* ErAgTe2 [P-421m], (001) surface, 9.4 Å film: PET-OMat-S (machine-learned potential) surface energy per unit area 0.2 J/m2
* Ag₂Mg₄PdSn [R-3m], neutral Sn on the Mg site (Sn_Mg) (14-fold site), 32-atom supercell, elemental reference states: PET-MAD-S 1.6 (machine-learned potential) formation energy 0.6 eV
* Ge₂SSe [P3m1], As substituting for S (As_S) (site 1 of 3), 1/12 substitution: hybrid DFT (HSE06) calculated largest energy gap near the Fermi level 0.285 eV, calculated highest occupied to lowest unoccupied eigenvalue gap 0.000 eV; vs expt.: undoped Ge2SSe (alloy, Pnma): band gap 1.38 eV (polarised absorption and photoreflectance)
* GeSe₂ [Fdd2]: DFT (r2SCAN) calculated largest energy gap near the Fermi level 1.880 eV, calculated highest occupied to lowest unoccupied eigenvalue gap 1.880 eV; vs expt.: GeSe2 (amorphous): optical gap 2.2 eV (optical absorption)
* Lu2Au2Sn [P42/mnm], (100) surface, 11.6 Å film: hybrid DFT (HSE06) work function Φ 3.7 eV
* Fe₅Pt₃ [Cmmm], Ga substituting for Pt (Ga_Pt) (next to 8 Fe and 4 Pt), 1/12 substitution: r2SCAN+rVV10 density of states N(E) averaged over approximately E_F ± 0.4 eV 0.608 states/eV per atom, DOS spin polarization near E_F -54.40 %, total spin magnetic moment of the cell 63.99 μ_B, maximum local spin moment 3.180 μ_B
* AgC₂Rb [P4/mmm]: MACE-MPA-0 (machine-learned potential) bulk modulus B_0 34 GPa
* AgI₄Li₂Na [I-42m], (100) slab, d_slab = 9.9 Å: DFT (LDA) electron affinity (EA) 3.4 eV
* FeCo5Al6 [Cmmm]: DFT (PBEsol) θ_D from elastic constants 681.3 K
* L11 PtCu [R-3m], Pb substituting for Pt, 1 in 16: MS0 (remark: doubtful: it includes the strain energy of another functional's geometry) ΔE_sub 1.7 eV
* AsClTe [P3m1], nanosheet, 1 ML: DFT (LDA) hole effective mass m_h* harmonically averaged over directions 0.885 m0
* zircon-type O₄ScV: DFT (r2SCAN) lattice parameter a 6.780 angstrom, cell parameter along the c axis 6.117 angstrom; vs expt.: a = 6.779, c = 6.135 Å (zircon, 300 K, neutron powder diffraction)
* ScMn2Al5 [I4/mmm], (100) surface, 3.9 Å film: DFT (r2SCAN) magnetic moment 1.0 μ_B/atom
* SrCaAg [C2/m], (001) surface, 7.2 Å film: r2SCAN+SOC surface energy per unit area 0.6 J/m2
* Ag₃Cu₂Y₆Zn [I4mm]: DFT (r2SCAN) cell volume per atom 23 Å³/atom
* Mo₆NbV₂W₃ [Cmmm]: DFT (r2SCAN) lattice parameter a 4.466 angstrom, unit-cell parameter b 9.426 angstrom, cell parameter along the c axis 8.832 angstrom, mass per unit volume 11.81 g/cm³, avg. NN distance r_NN 2.694 angstrom, minimum nearest-neighbour distance 2.676 angstrom
* Ti3InN2 [P63/mmc], neutral Ti vacancy (6-fold site), 48-atom cell: DFT (PBEsol) density of states N(E) averaged over approximately E_F ± 0.4 eV 0.494 states/eV per atom
* GeI₂La₂ [R-3m], nanosheet, 2-layer stack: hybrid DFT (HSE06) calculated E_g 0.7 eV
* Mg₅Sr [P6/mmm], Pb substituting for Mg (Pb_Mg) (6-fold site), 6.67% Pb doping: hybrid DFT (HSE06) density of states N(E) averaged over approximately E_F ± 0.4 eV 0.435 states/eV per atom
* H₄PdRb₂ [P4₂/mnm], (100) slab, d_slab = 11.6 Å: r2SCAN+D3(BJ) surface energy per unit area 0.3 J/m2
* Pd₂Pt₃Zn₄ [P-3m1], (11-20) slab, d_slab = 8.5 Å: HISS (remark: doubtful: it includes the strain energy of another functional's geometry) surface energy per unit area 1.5 J/m2
* HfTeH2 [R3m], (11-20) surface, 7.1 Å film: hybrid DFT (HSE06) calculated E_g 1.7 eV
* AlCTaZr [Imm2]: r2SCAN+D3(BJ)-ATM+SOC (remark: doubtful: it includes the strain energy of another functional's geometry) heat of formation -0.7 eV atom⁻¹
* RbK2H2F [I4/mmm]: DFT (PBEsol) total (electronic + ionic) dielectric constant 8
* La₅PtZn₄ [P4/mmm], (101) slab, d_slab = 14.5 Å: optB88-vdW (remark: doubtful: it includes the strain energy of another functional's geometry) surface energy per unit area 1.1 J/m2
* β1-F₆K₂U, (10-10) slab, d_slab = 5.7 Å: DFT (r2SCAN) surface energy per unit area 0.4 J/m2
* AlInSe₂ [P-1]: hybrid DFT (HSE06) calculated E_g 0.9 eV
* AuCl₃Fr [I4/mmm], Zn substituting for Au (Zn_Au) (4-fold site), 1/8 substitution: HSEsol calculated largest energy gap near the Fermi level 1.536 eV, calculated highest occupied to lowest unoccupied eigenvalue gap 0.000 eV, maximum local spin moment 0.201 μ_B
* Al₂PSb [I-42d]: hybrid DFT (HSE06) calculated largest energy gap near the Fermi level 1.802 eV, calculated highest occupied to lowest unoccupied eigenvalue gap 1.802 eV
* LaPd₄Sr₃ [P4/mmm]: optPBE-vdW density of states N(E) averaged over approximately E_F ± 0.4 eV 0.378 states/eV per atom
* InN₂Sc [Pmma], (100) slab, d_slab = 11.3 Å: DFT (PBEsol) surface energy per unit area 2.1 J/m2
* Cl₆MgMn₂ [C2/m]: hybrid DFT (HSE06) (remark: not the ground state) calculated largest energy gap near the Fermi level 4.656 eV, calculated highest occupied to lowest unoccupied eigenvalue gap 4.656 eV, maximum local spin moment 4.612 μ_B